Computed values

Crystal & Space group & Case & Theory & Remark & Result & experiment \\
\hline
Al2GaPAs2 & #156 & at a pressure of 2 GPa & LDA & - & orientationally averaged electronic relative permittivity ε_r,∞ 10.29 & - \\
TiO2 & #180 & shear strain of +1.5% between the [1-100] and [11-20] directions & PBEsol & - & orientationally averaged electronic relative permittivity ε_r,∞ 3.664; isotropically averaged refractive index n(λ → ∞) 1.914 & unstrained TiO2 (anatase, I41/amd): refractive index = 2.6 (at 589 nm, natural mineral); unstrained TiO2 (rutile, P42/mnm): electronic permittivity = 7.33 (low temperature) \\
gray selenium (Se) & - & (0001) in-plane biaxial strain of +1% & PBE+D3(BJ) & doubtful & orientationally averaged electronic relative permittivity ε_r,∞ 20.18; isotropically averaged refractive index n(λ → ∞) 4.492 & unstrained Se (P3121): electronic permittivity = 10.6 (along c, crystalline, infrared), refractive index = 3 (at 589 nm, in the basal plane, uniaxial form) \\
AlN & F-43m & - & PBEsol & - & orientationally averaged electronic relative permittivity ε_r,∞ 4.638; isotropically averaged refractive index n(λ → ∞) 2.154; Δn (n_e − n_o) 0.000 & electronic permittivity = 4.2 (zinc blende); AlN (P63mc): refractive index = 2.15 (infrared) \\
zinc-blende CdS & - & at a pressure of 2 GPa & PBEsol & doubtful & orientationally averaged electronic relative permittivity ε_r,∞ 6.512; isotropically averaged refractive index n(λ → ∞) 2.552 & CdS (hawleyite, F-43m) at ambient pressure: refractive index = 2.5 (at 589 nm); CdS (zincblende, F-43m) at ambient pressure: electronic permittivity = 5.27 \\
wurtzite AlSb & - & (10-10) in-plane biaxial strain of -1.5% & PBEsol & doubtful & orientationally averaged electronic relative permittivity ε_r,∞ 11.60 & unstrained AlSb (zincblende, F-43m): electronic permittivity = 10.24 (from refractive index) \\
CsCl-type CsI & #221 & - & LDA & - & orientationally averaged electronic relative permittivity ε_r,∞ 3.707; isotropically averaged refractive index n(λ → ∞) 1.925; Δn (n_e − n_o) 0.000 & electronic permittivity = 3 (table mostly at 300 K), refractive index = 1.79 (single crystal, at 565 nm, Tl-activated) \\
CoVSi & #216 & (001) in-plane biaxial strain of +1% & PBEsol & doubtful & orientationally averaged electronic relative permittivity ε_r,∞ 27.91; isotropically averaged refractive index n(λ → ∞) 5.283 & - \\
SnGe2Si3N8 & #12 & +3.6% strain applied along the [100] axis & PBEsol & doubtful & orientationally averaged electronic relative permittivity ε_r,∞ 6.447 & - \\
Ga2CS & #160 & +1% strain applied along the [0001] axis & PBE & doubtful & orientationally averaged electronic relative permittivity ε_r,∞ 8.126; isotropically averaged refractive index n(λ → ∞) 2.851 & - \\
TiSiO4 & #216 & - & PBE & - & orientationally averaged electronic relative permittivity ε_r,∞ 2.600; isotropically averaged refractive index n(λ → ∞) 1.612; Δn (n_e − n_o) 0.000 & - \\
CdZn2Mg3O6 & #157 & - & PBEsol & doubtful & orientationally averaged electronic relative permittivity ε_r,∞ 4.104; isotropically averaged refractive index n(λ → ∞) 2.026 & - \\
NaCl-type TlI & - & (001) in-plane biaxial strain of +0.5% & r2SCAN & - & orientationally averaged electronic relative permittivity ε_r,∞ 5.040 & unstrained TlI (Cmcm): electronic permittivity = 7.7 (square of refractive index, labelled sodium D line) \\
SrCl2 & #58 & - & PBEsol & doubtful: the cell may not be fully relaxed & orientationally averaged electronic relative permittivity ε_r,∞ 2.652 & SrCl2 (fluorite, Fm-3m): electronic permittivity = 2.72 (low temperature) \\
ZnMgO2 & #115 & ε_biax = +1.5% in the (001) plane, all other strains zero & PBE+U+D3(BJ) & - & orientationally averaged electronic relative permittivity ε_r,∞ 3.759 & - \\
GaYN2 & #156 & - & PBEsol & doubtful & orientationally averaged electronic relative permittivity ε_r,∞ 7.362; isotropically averaged refractive index n(λ → ∞) 2.713 & - \\
4H-SiC & - & -2% strain applied along the [0001] axis & PBE & - & orientationally averaged electronic relative permittivity ε_r,∞ 7.045 & unstrained SiC (4-layer polytype, P63mc): electronic permittivity = 6.56 (in the basal plane, long-wavelength limit of Cauchy fit to measured indices) \\
Ca2AsCl & P3m1 & -1.5% biaxial strain in the (0001) plane & LDA & - & orientationally averaged electronic relative permittivity ε_r,∞ 5.336 & - \\
CuAu-ordered GaInP2 & - & - & PBE & doubtful & orientationally averaged electronic relative permittivity ε_r,∞ 11.66 & - \\
tetragonal GeO2 & - & (001) in-plane biaxial strain of -1% & PBE & doubtful & orientationally averaged electronic relative permittivity ε_r,∞ 4.518; isotropically averaged refractive index n(λ → ∞) 2.126 & unstrained GeO2 (P42/mnm): electronic permittivity = 4.1 (in the basal plane); unstrained GeO2 (crystalline, 6-coordinated Ge, P42/mnm): refractive index = 2.016 (at 589 nm, mean over crystal directions if anisotropic) \\
AlCuSe2 & #166 & - & r2SCAN & - & orientationally averaged electronic relative permittivity ε_r,∞ 6.919; isotropically averaged refractive index n(λ → ∞) 2.630 & AlCuSe2 (chalcopyrite, I-42d): electronic permittivity = 6.3 (from refractive index squared), refractive index = 2.6 \\
AlInN2 & #31 & - & PBEsol & doubtful & orientationally averaged electronic relative permittivity ε_r,∞ 6.273; isotropically averaged refractive index n(λ → ∞) 2.505 & - \\
wurtzite BN & - & -1% strain applied along the [0001] axis & PBE & - & orientationally averaged electronic relative permittivity ε_r,∞ 4.530 & unstrained BN (zincblende, F-43m): electronic permittivity = 4.46 (300 K) \\
AgCl & #216 & +3% strain applied along the [110] axis & PBE & doubtful & orientationally averaged electronic relative permittivity ε_r,∞ 3.765; isotropically averaged refractive index n(λ → ∞) 1.940 & unstrained AgCl (chlorargyrite, Fm-3m): refractive index = 2.07 (at 589 nm, cubic); unstrained AgCl (rocksalt, Fm-3m): electronic permittivity = 4.2 \\